DFT results

* TaCrN2 [P-6m2, hexagonal]: PET-OMat-S (machine-learned potential) (remark: not the ground state) bulk modulus 266 GPa
* hcp magnesium [P63/mmc, hexagonal]: GGA-PBE volume 22.8 Å³/atom [measured: volume 23.24 Å³/atom (diffraction)]
* Be2TaVC2 [P-6m2], on the lattice of Be2TaVB2: DFT-LDA density of states within about 0.2 eV of the Fermi level 0.483 states/eV per atom
* monoclinic zirconium dioxide [P21/c, monoclinic], -2.25% biaxial strain in the (010) plane: DFT-LDA hole mass (harmonic mean over directions) 1.242 m_e, energy relative to the unstrained cell 9.101 meV/atom, mean in-plane stress, positive in tension -5.700 GPa
* Mg2H2SnO5 [Imm2, orthorhombic]: PBE+D3(BJ) (remark: doubtful: it includes the strain energy of another functional's geometry) formation energy -1.80 eV/atom
* TaNbMoP3 [R3]: GGA-PBEsol density of states within about 0.2 eV of the Fermi level 0.417 states/eV per atom
* In2GaAlO6 [P-6m2, hexagonal]: PBE+D4 calculated band gap 1.77 eV
* Zr2PtNi [Amm2, orthorhombic], +0.75% biaxial strain in the (001) plane: PET-OMAD-S (machine-learned potential) volume 17.6 Å³/atom
* Al3P2As [P3m1, trigonal]: PET-MAD-S 1.6 (machine-learned potential) formation energy -0.69 eV/atom
* Ta5NbN6 [Cm, monoclinic], at 5 GPa: PET-MAD-S 1.6 (machine-learned potential) volume 11.3 Å³/atom
* ScAlN2 [Cm, monoclinic]: GGA-PBEsol calculated band gap 3.29 eV
* In2GaAlN4 [I-4], +4.5% shear strain between [100] and [001]: GGA-PBEsol mean distance to the nearest neighbour 1.965 Å, shortest distance from N to its first shell of neighbours 1.885 Å, longest distance from N to its first shell of neighbours 2.168 Å
* Zr3CN2 [P-3m1, trigonal], +0.75% biaxial strain in the (11-20) plane: rev-vdW-DF2 density of states within about 0.2 eV of the Fermi level 0.315 states/eV per atom
* MnFe3 [C2/m]: GGA-PBE (remark: doubtful) magnetic moment 0.77 μB/atom
* HfGe2Si3N8 [C2, monoclinic], -3% biaxial strain in the (001) plane, other dimensions held: GGA-PBEsol (remark: doubtful) hole mass (harmonic mean over directions) 1.259 m_e
* indium nitride: GFN1-xTB (tight binding) bulk modulus 77 GPa [measured: bulk modulus 140 GPa (wurtzite, X-ray)]
* InGaN2 [P-4m2], +0.5% biaxial strain in the (001) plane: PBE+D4 energy relative to the unstrained cell 0.315 meV/atom, mean in-plane stress, positive in tension 0.895 GPa
* V4Si3Ge [Pmmm, orthorhombic]: GGA-PBE density 5.590 g/cm³, mean distance to the nearest neighbour 2.485 Å, lattice constant a 3.299 Å, lattice constant b 4.334 Å, lattice constant c 7.492 Å, mean distance from the V site to its 12 nearest neighbours 2.695 Å
* Sc2CuO4 [R3m, rhombohedral]: SevenNet-l3i5 (machine-learned potential) (remark: doubtful: it relaxed to a cell whose proportions differ from the given one's by over 8%; without LO-TO splitting) highest zone-center phonon 621 cm-1
* NaCuBr2 [R-3m, rhombohedral]: GGA-PBEsol electron effective mass 0.24 m_e
* Bi2TeI [R-3m], -2.4% biaxial strain in the (0001) plane: PET-MAD-S 1.6+D3(BJ) (machine-learned potential) volume 37.0 Å³/atom
* WMoO6 [P21, monoclinic], +2.25% uniaxial strain along [100]: r²SCAN (remark: doubtful: the cells may differ in a second way, such as a distortion that only some of them made, so their differences needn't come from the stated change) lattice constant b 7.528 Å, lattice constant c 7.330 Å, mean transverse strain -0.746 %
* W2Mo2Se7Te [Cm], +1.5% biaxial strain in the (100) plane: GFN1-xTB (tight binding) (remark: doubtful: it relaxed to a cell whose proportions differ from the given one's by over 8%) volume 19.8 Å³/atom
* Zn2Sn2C3 [R3m, rhombohedral]: GGA-PBEsol volume 14.3 Å³/atom
* chalcopyrite AGSe [I-42d, tetragonal]: GGA-PBEsol volume 24.3 Å³/atom [measured: volume 24.26 Å³/atom (diffraction)]
* PtFe3 [R-3m]: GGA-PBE density of states within about 0.2 eV of the Fermi level 0.784 states/eV per atom, mean Fermi velocity 3.486 10⁵ m/s, spin polarisation near the Fermi level -55.97 %, largest spin moment on one atom 2.817 μB [measured: PtFe3 (ordered fcc, Pm-3m): ordered moment 2.7 μB (for Fe)]
* Sr3Ru2SnO9 [Cmmm, orthorhombic], -0.75% biaxial strain in the (001) plane: GGA-PBE lattice constant a 5.647 Å, lattice constant b 16.92 Å, lattice constant c 4.035 Å, density 6.269 g/cm³, mean distance to the nearest neighbour 2.148 Å, shortest distance from Sn to its first shell of neighbours 2.017 Å
* MoNi3Ge2Si2 [Pm, monoclinic]: PET-OMat-S (machine-learned potential) bulk modulus 153 GPa
* half-Heusler TiNiSi: revPBE (remark: without LO-TO splitting) highest zone-center phonon 325 cm-1
* YScN2 [P4/mmm, tetragonal]: GGA-PBEsol elastic constant C44 140.8 GPa, Poisson's ratio (Hill average) 0.199, longitudinal speed of sound in a polycrystal 8.456 km/s, transverse speed of sound in a polycrystal 5.186 km/s, elastic Debye temperature 727.8 K
* nickel, spins alternating (111) planes: DFT-LDA magnetic moment 0.00 μB/atom [measured: Ni (Fm-3m): saturation moment per atom 0.616 μB]
* InGaSe2 [P-6m2, hexagonal]: GW (G0W0@PBE) calculated band gap 1.13 eV